Simulation summary

Within PBEsol+SOC, K2H2Se [C2/c] is found to have an average volume per atom of 22.1 Å^3/atom.
TiSiC2 [P3m1, trigonal] (at 6 GPa) was studied in DD-r²SCANH, where its calculated lowest direct bandgap equals 1.528 eV.
MnBeZn2O4 [I-42m, tetragonal] (in the unit cell of MgBeZn2O4) was studied in r²SCAN, where its largest single-site spin moment (m_max) equals 4.141 μ_B.
Within MACE-MPA-0 (machine-learned potential), CsRb3Pb4Br12 [Pm, monoclinic] is found to have a polycrystalline shear modulus in the Voigt-Reuss-Hill approximation of 4.51 GPa, a modulus of elasticity (Hill average) of 11.93 GPa, a max. Γ phonon freq. (computed cell) of 159.0 cm^-1, an enthalpy of mixing ΔH_mix from the Pnma end members CsPbBr3 and RbPbBr3 of 0.671 meV atom⁻¹, an isotropic Poisson ratio (VRH) of 0.323 and a polycrystalline longitudinal sound velocity of 1.930 km/s.
W4GeSi7 [P4mm, tetragonal] was studied in rev-vdW-DF2, where its calculated electronic band gap equals 0.00 eV.
Ba2LaNbO6 [R-3] (+0.8% biaxial strain in the (0001) plane) was studied in r²SCAN, where its ε(0) equals 56.9. Experiment gives unstrained Ba2LaNbO6 (C2/m) a static permittivity of 45 (Hakki-Coleman resonator).
Within SevenNet-0 (machine-learned potential), Sn4SiGe5 [Cm, monoclinic] is found to have a ΔH_f of 0.06 eV/atom.
Na2MgZrSe4 [P2/m, monoclinic] (+1% (010) biaxial strain, out-of-plane dimension fixed) was studied in vdW-DF-cx, where its calculated electronic band gap equals 0.71 eV.
ZrTaMo2 [Fm-3m] (on the lattice of ZrTaNb2) was studied in DFT-LDA, where its mean density of states in a window of roughly ±0.2 eV centred on E_F equals 1.239 states/eV per atom and its mean Fermi speed equals 5.044 10⁵ m/s.
Mg4CoNiO6 [C2/m, monoclinic] was studied in GGA-PBEsol, where its magnetization M equals 0.42 μB per atom.
barium tetrafluorostannate (BaSnF4) [P4/mmm, tetragonal] was studied in r²SCAN, where its average volume per atom equals 18.2 Å^3/atom.
Within HSE, TaSn [I4/mmm, tetragonal] (in the unit cell of VSn) is found to have a mean density of states in a window of roughly ±0.2 eV centred on E_F of 0.632 states/eV per atom and a mean Fermi speed of 4.783 10⁵ m/s.
Within HSE, Cs3AgMoWO8 [P3m1, trigonal] is found to have a calculated electronic band gap of 5.51 eV.
Within HSE, SbGa3Se4TeS [Cm, monoclinic] is found to have a ΔH_f of -0.47 eV/atom.
ScIn2AlO6 [C2/m, monoclinic] was studied in r²SCAN, where its ΔH_f equals -2.63 eV/atom.
Within PBEsol+DMFT, HfTi2Zn3 [P4/mmm] is found to have a largest persistent d-electron local moment in the paramagnet of 0.174 μ_B, a highest instantaneous on-site magnetic moment of the d electrons of 1.739 μ_B and a mass enhancement m*/m of 1.197.
Within r²SCAN+D3(BJ), HfZrO4 [Pmn21] is found to have a mean electronic dielectric constant ε_∞ of 5.539 and a n_∞ (orientational average) of 2.354.
rubidium hexafluorotantalate (RbTaF6) [Fm-3m, cubic] (+3% uniaxial strain parallel to [111]) was studied in HSE, where its calculated lowest direct bandgap equals 8.805 eV.
Within HISS, Mo2Si3C5 [R3m, rhombohedral] (uniaxially strained by -1.5% along [0001], zero transverse strain) is found to have a calculated electronic band gap of 0.00 eV.
CuAl5 [Pmmm] was studied in GGA-PBEsol, where its B_0 equals 94 GPa.
Within GGA-PBEsol, Ge5SSe3Te [R3m] (remark: doubtful: it relaxed to a cell whose proportions differ from the given one's by over 8%) is found to have an elastic constant C13 of 29.60 GPa, an elastic constant C33 of 56.30 GPa, an elastic constant C44 of 38.52 GPa, an isotropic Poisson ratio (VRH) of 0.232, a polycrystalline longitudinal sound velocity of 3.988 km/s and a v_t (polycrystal) of 2.355 km/s.
CsScSTe [R3m, rhombohedral] was studied in GGA-PBEsol (remark: doubtful), where its ε(0) equals 17.2.
ScTaC2 [R-3m, rhombohedral] was studied in r²SCAN+SOC, where its mean density of states in a window of roughly ±0.2 eV centred on E_F equals 0.127 states/eV per atom.
VZrPtS6 [P3m1, trigonal] was studied in HSE06+D3(BJ), where its elastic constant C44 equals 3.23 GPa and its largest single-site spin moment (m_max) equals 1.183 μ_B.
Sc4HfCu [P4/mmm, tetragonal] (in the unit cell of Sc4HfAg) was studied in GGA-PBEsol, where its calculated electronic band gap equals 0.00 eV.
Within mBEEF, SnCGeSi5 [Pmm2, orthorhombic] is found to have a mean density of states in a window of roughly ±0.2 eV centred on E_F of 0.056 states/eV per atom.
Within r²SCAN, Mg3ZnS4 [R-3m, rhombohedral] is found to have an average volume per atom of 17.3 Å^3/atom.
Within GGA-PBEsol, InGaAlBAs4 [I-4, tetragonal] is found to have an average volume per atom of 21.2 Å^3/atom.
Within GGA-PBEsol, Ta2WVC4 [Amm2] is found to have a lowest zone-centre optic mode frequency (negative when imaginary) of 120.7 cm^-1, a λ of 0.969 and an electronic mean free path at T = 300 K of 1.854 nm.
Sb2Te2Se [P21/m, monoclinic] was studied in DFT-LDA (remark: doubtful: the gap is so narrow that the bands may be crossed or inverted), where its calculated electronic band gap equals 0.10 eV. Experiment gives Sb2Te2Se (alloy, R-3m) a band gap of 0.38 eV (4.2 K, infrared transmission).
Al4Te3SeAt4 [P1] (at 2 GPa) was studied in rVV10, where its average volume per atom equals 33.4 Å^3/atom.
Within r²SCAN, NaLi2Sb [Amm2] is found to have a calculated lowest direct bandgap of 0.802 eV.